Computed values

Ir3V (space group #221), at p = 6 GPa by r²SCAN => volume 13.6 Å³/atom [experiment: Ir3V (Pm-3m) at ambient pressure: volume = 13.83 Å³/atom (diffraction)]
HgZn2CdSeTe3 (space group #8) by GGA-PBEsol => volume 29.5 Å³/atom
Ba2AsP7 (space group P1) by TM => volume 25.1 Å³/atom
Nb4Ni4Si3Ge (space group I4mm) by GGA-PBEsol => volume 13.5 Å³/atom
YLaCa2 (space group #99) by GGA-PBEsol => volume 36.3 Å³/atom
1T-palladium diselenide by optPBE-vdW => volume 20.9 Å³/atom [experiment: PdSe2 (Pbca): volume = 21.20 Å³/atom (diffraction)]
SnBe2GeAs4 (space group #82), (001) biaxial strain, ε = -1% by r²SCAN => volume 20.7 Å³/atom
ZrHfCl4 (space group #6) by optB88-vdW => volume 21.2 Å³/atom
Al4InP3As2 (space group #119) by GGA-PBEsol => volume 22.3 Å³/atom
Zr3SSe5 (space group #156) by r2SCAN+D3(BJ) => volume 25.0 Å³/atom
SrOBr (space group #12), at p = 3 GPa by rVV10 => volume 21.3 Å³/atom
Cu3NbSe3Te (space group R3m) by OFR2 => volume 22.9 Å³/atom
HgCaSrP2 (space group #36) by r²SCAN => volume 24.9 Å³/atom
Ga3InAs2Sb2 (space group #160) by PET-MAD-S 1.6 (machine-learned potential) => volume 27.3 Å³/atom
RhAgCs2Cl6 (space group #164) by optB88-vdW => volume 28.4 Å³/atom
AlIn4Sb3P2 (space group #8) by GGA-PBEsol => volume 29.5 Å³/atom